Mn_{i} in diamond cubic elemental silicon (Fd-3m) (total magnetization (μB): 5 for q = +2, 4 for q = +1) was studied in HSE06 (remark: the carrier changes its orbital on the way; from an extrapolated curve; such barriers missed their lab check, and real ones can be far lower), where its classical electron capture barrier at charge +2 from the configuration coordinate diagram equals 1.27 eV.

the ligand-dissociation step Ru(CH3C(CH)C(CH2)CH3)* ⟶ Ru* + CH3C(CH)C(CH2)CH3* at the Ru(10-11) surface was studied in optB88-vdW//rev-vdW-DF2 (remark: this method puts whole depositions too far uphill), where its reaction energy at infinite separation of the adsorbed species equals -0.21 eV.

the reaction Pt(MeCp)(CH3)3(g) + 1/2 Si2H6(g) → PtSi(s) + cyclo[C(CH2)CHCHCHCH](g) + 3/2 C2H4(g) + 7/2 H2(g) was studied in RPBE//rev-vdW-DF2 (remark: this method missed its lab check, putting depositions too far uphill), where its electronic energy change of the reaction, ΔE equals -0.02 eV, its ΔG_rxn (200 °C, each gas at 1 bar) equals -3.15 eV, its ΔG_rxn (300 °C, each gas at 1 bar) equals -3.69 eV and its ΔG_rxn (400 °C, each gas at 1 bar) equals -4.23 eV.

Ni_{Ge} in zinc-blende GeSi (F-43m) was studied in r²SCAN with HSE06 band edges (remark: less sure for a partly filled d or f shell; this method missed its lab check), where its (1−/0) charge transition level above the VBM equals 0.51 eV and its (1−/0) charge transition level below the CBM equals 0.59 eV.

Mg on Si's site next to a vacancy of N in β-Si3N4 (P63/m) (charge -2, spin 1/2, on the N site with 3 Si at a mean 1.73 Å, about Cs symmetry, nucleus: N with 3 Si at 1.72 to 1.78 Å, 1.78 Å from the atom with the most spin, mean of 2 alike) was studied in PBEsol on HSE06 geometries, where its isotropic hyperfine parameter A_iso of ¹⁴N equals 17.9 MHz, its ¹⁴N anisotropic hyperfine constant b (A∥ = a + 2b) equals 1.90 MHz, its ¹⁴N nuclear quadrupole coupling constant equals -2.12 MHz and its spin density integrated over the atom's Voronoi cell equals 0.043 electrons.

Within PBE0-D3(BJ), the gas-phase reaction AlMeCl2 + HF → AlFCl2 + CH4 (remark: not checked against measurements; the reactants first form a complex; the barrier from the reactants' complex may be much higher) is found to have an enthalpy of activation, ΔH‡, at T = 298 K for a single step, with separated reactants as the zero of enthalpy of -23.2 kJ mol⁻¹ and an activation entropy at 298 K and 1 bar for a single step, relative to separated reactants of -144 J/(mol K).

An O atom (neighbours Ga at 1.87 Å (which has 5 O), In at 2.09 Å (6 O), In at 2.19 Å (4 O), In at 2.40 Å (6 O); 3.54 Å from the defect) at an O vacancy (charge +1; the missing O was bonded to 2 In and 1 Ga; nearest metals In at 2.0 Å, In at 3.0 Å, Ga at 3.1 Å, Ga at 3.2 Å and Ga at 3.3 Å) in amorphous indium-gallium oxide (1:1 In:Ga) was studied in LAK on r²SCAN geometries (remark: a learned potential made the glass; this form is never the stable one in HSE06), where its s-orbital spin population in the atom's PAW sphere equals 0.008 electrons and its p contribution to the atom's net spin in its projector augmented-wave (PAW) sphere equals 0.064 electrons.

Within r²SCAN with semicore states, an O atom (bonded to 4 In at 2.06 to 2.45 Å) (the higher in coupling of 2 such) in amorphous In2O3 (non-defective cell, melt-quench realization 2) (remark: such values missed their lab check; a learned potential made the glass) is found to have a C_Q(¹⁷O) of 2.94 MHz.

Within HSE06 on r²SCAN geometries, a Ga atom (bonded to 4 O; 3.98 Å from the defect) at an O vacancy holding one H (charge +1; as H on metal; the missing O was bonded to 2 In and 1 Ga; nearest metals Ga at 1.9 Å, In at 2.1 Å, In at 2.7 Å, In at 3.5 Å and In at 3.6 Å) in amorphous InGaZnO4 (remark: such values missed their lab check; a learned potential made the glass) is found to have a nuclear quadrupole coupling constant C_Q of ⁷¹Ga of -12.0 MHz.

LaRhIn5 (P4/mmm) was studied in r2SCAN, where its lattice parameter a equals 4.706 Å and its lattice parameter c equals 7.640 Å. Experiment gives it a = 4.673, c = 7.59 Å (single crystal, single-crystal X-ray diffraction).

the gas-phase dissociative electron attachment e⁻ + TMCTS → C4H15O4Si4⁻ (SMILES C[Si]1O[SiH](C)O[SiH](C)O[SiH](C)O1) + H (parent molecule: 2,4,6,8-tetramethylcyclotetrasiloxane) was studied in B2GP-PLYP-D3(BJ)//ωB97X-D3(BJ) (remark: not checked against measurements), where its thermodynamic threshold energy at 0 K equals 2.55 eV.

Ru_{In} in zinc-blende indium monophosphide (F-43m) was studied in HSE06 (remark: less sure for a partly filled d or f shell), where its (0/1+) charge transition level above the VBM equals 0.83 eV and its (0/1+) charge transition level below the CBM equals 0.58 eV.

Within B2GP-PLYP-D3(BJ)//ωB97X-D3(BJ), the gas-phase dissociative electron attachment e⁻ + BMeI → BMe + I⁻ (remark: not checked against measurements) is found to have a thermodynamic threshold energy at 0 K of -0.38 eV.

A Zn atom (bonded to 5 O at 1.90 to 2.36 Å) in amorphous phase of In-Ga-Zn-O with 1:1:4 cation stoichiometry (non-defective cell, melt-quench realization 2) was studied in r2SCAN (remark: such values missed their lab check; a learned potential made the glass), where its ⁶⁷Zn NMR quadrupolar coupling parameter C_Q equals -27.2 MHz and its EFG asymmetry parameter η equals 0.85.

Within detailed balance with unit sticking on r²SCAN+rVV10//rev-vdW-DF2, Ni(iPr-amd)2 adsorbed on Al/Ni-terminated NiAl(110) (iPr-amd: N,N'-diisopropylacetamidinate) (remark: the same calculation in rev-vdW-DF2 missed its lab check on binding energies) is found to have a log10(k_des/s⁻¹) at 200 °C of -1.9, a log10(k_des/s⁻¹) at 300 °C of 2.2 and a log10(k_des/s⁻¹) at 400 °C of 5.0.

The Va_{O}–Va_{O} center in rhombohedral perovskite lanthanum aluminium oxide (lowest-energy configuration for each charge state) was studied in HSE06 (remark: rough, as the host's stress is far from linear; the supercell may bias an open shell's anisotropy; not checked against measurements), where its thermodynamic transition level ε(+1/0) relative to the valence band maximum at a hydrostatic volumetric strain of -1.5% equals 3.925 eV, its thermodynamic transition level ε(+1/0) relative to the valence band maximum at a hydrostatic volumetric strain of +1.5% equals 3.961 eV, its defect level E(+1/0) − E_v, (001) biaxial strain of +2% equals 3.912 eV, its defect level E(+1/0) − E_v in the most stable orientation, uniaxially stressed along [100] to -1% strain equals 3.833 eV and its defect level E(+1/0) − E_v in the most stable orientation, uniaxially stressed along [100] to +1% strain equals 3.902 eV.